rhombohedral ordered Mg0.5Zn0.5O [R3m]
functional: MACE-MPA-0 (machine-learned potential)
cell volume per atom: 12 Å3/atom

rhombohedral Ca3As2O8 [R-3m]
functional: PBEsol
maximum zone-centre vibrational frequency of the computational cell: 894.7 cm^-1

tetragonal ordered CdS0.5Se0.5 (100) surface [P4/nmm], film thickness 8.0 Å
functional: r2SCAN
calculated band gap: 1.1 eV

orthorhombic ordered Ta0.5Nb0.5WSe4 [Pmm2]
functional: GFN1-xTB (tight binding)
near-Fermi-level density of states (DOS, window half-width ≈ 0.4 eV): 0.476 states/eV per atom

Ta3Ti [Cmmm], (010) surface, 9.3 Å film
functional: PBE
near-Fermi-level density of states (DOS, window half-width ≈ 0.2 eV): 1.772 states/eV per atom

tetragonal ordered Sr0.5Ca0.5CuO2 [P4/mmm], neutral calcium monovacancy, relative to the pure elements, supercell of 32 atoms
functional: MACE-MPA-0 (machine-learned potential)
energy of formation: 7.0 eV

InN [F-43m]
functional: PBE
cell volume per atom: 16 Å3/atom
experimental value: InN (P63mc): volume = 15.39 Å³/atom (diffraction)

Sn2GeSeTe2 [P3m1]
functional: PBE
calculated band gap: 0.4 eV

rhombohedral Si2CGe [R3m], substitutional phosphorus impurity at the carbon site, site fraction 1/7
functional: PBE
near-Fermi-level density of states (DOS, window half-width ≈ 0.4 eV): 0.208 states/eV per atom

Ca6N2AsP [Pmn21]
functional: HSE06+D3(BJ)
remark: doubtful: it includes the strain energy of another functional's geometry
energy of mixing ΔE_mix (reference states: Ca3NAs and Ca3NP, both in space group Pnma): 1.259 meV atom⁻¹

monoclinic SnHfW2S8 [C2/m]
functional: RPBE
near-Fermi-level density of states (DOS, window half-width ≈ 0.4 eV): 0.388 states/eV per atom

trigonal ordered Sn0.5Ge0.25Si0.25 [P3m1], substitutional bismuth impurity at the tin site (next to 4 Ge), site fraction 1/16
functional: r2SCAN
near-Fermi-level density of states (DOS, window half-width ≈ 0.4 eV): 0.170 states/eV per atom

cubic FeCo [Pm-3m]
functional: LDA
net spin moment: 2.2 μB per atom
experimental value: saturation moment per atom = 2.4 μB (nearly complete atomic order)

HfW2MoN4 [Pm]
functional: PET-OMat-S (machine-learned potential)
bulk modulus B_0: 334 GPa

Th3Au4 [R-3], neutral Au interstitial, 28-atom cell, Au-rich
functional: PBEsol
energy of formation: 1.0 eV

gold(I) bromide, 2D sheet
functional: HSE06
valence band maximum below the vacuum level: 5.9 eV